Simulation summary

DFT (r2SCAN) run on Sr2ZnWO6 in P21/c, (11-3) surface finished: γ_surf = 1.09 J m⁻²
G₀W₀@r2SCAN run on KAlSiO4 in P31c finished: calculated spin-orbit-corrected G0W0 minimum direct gap = 8.03 eV, calculated minimum direct gap minus fundamental gap from G0W0 with spin-orbit coupling = 0.00 eV
DFT (r2SCAN) run on body-centered tetragonal In finished: relative spread of the superconducting gap over the Fermi surface (r2SCAN, with any SOC correction) = 36 %, clean-limit London penetration depth (r2SCAN, with any spin-orbit correction) = 27 nm, ξ_clean (r²SCAN, incl. spin-orbit coupling correction, if any) = 230 nm, twice the first moment of the Eliashberg function α²F(ω) = 52.3 meV², ω_log (r2SCAN, with any SOC correction) = 5.0 meV
hybrid DFT (HSE06) run on wurtzite-stannite Cu2ZnGeS4 finished: calculated minimum vertical gap between the valence and conduction bands = 1.76 eV; vs observed: smallest direct gap 2.38 eV (300 K, electrolyte electroreflectance)
Boltzmann equation in r2SCAN run on O4 Sn1 Sr2 in Pbam, temperature: 300 finished: lattice thermal conductivity (κ_xx + κ_yy + κ_zz)/3 at room temperature (r2SCAN, BTE) = 9.02 W/m-K, minimum over directions of the r2SCAN lattice thermal conductivity (LTC) at room temperature = 6.86 W/m-K, highest-to-lowest directional ratio of lattice thermal conductivity κ_l at room temperature obtained by solving the BTE with r2SCAN force constants = 1.74, mean relative spectral width of the phonon modes at room temperature from Boltzmann transport theory at the r²SCAN level = 2.06 %, r2SCAN BTE coherent share of κ_lat at room temperature = 3.34 %
Boltzmann equation in r2SCAN+rVV10, with W's mass set to 127.6 run on O12 Te3 W1 in P-1, temperature: 300, mass of: W, mass: 127.6 finished: directionally averaged κ_L at room temperature from the r2SCAN phonon BTE with one element's mass altered = 37.03 W/m-K, lattice thermal conductivity along the most conductive direction at room temperature (BTE, r2SCAN, atomic mass of one element changed) = 43.75 W/m-K, r2SCAN BTE phonon thermal conductivity κ_ph in the direction of poorest heat conduction at room temperature, with one element assigned a different mass = 32.40 W/m-K, ratio of maximum to minimum directional lattice thermal conductivity at room temperature from the Boltzmann transport equation with r2SCAN and an altered atomic mass for one element = 1.35, orientationally averaged lattice thermal conductivity κ_l at room temperature with monoisotopic elements and mass substitution on one species (Peierls–Boltzmann equation, r2SCAN) = 37.82 W/m-K, mean relative phonon linewidth at room temperature (BTE, r2SCAN, one element's mass changed) = 0.90 %
DFT (r2SCAN) run on Cu1 In1 S1 Se1 in Cc finished: shear modulus G = 25 GPa, elastic modulus (E) = 68 GPa
G0W0 with the Bethe-Salpeter equation (from r2SCAN) run on Li2 N2 Zr1 in P-3m1 finished: lowest direct excitonic transition energy from G₀W₀ and the Bethe–Salpeter equation = 3.47 eV, calculated electron–hole binding energy counted in the optical gap E_opt = 0.21 eV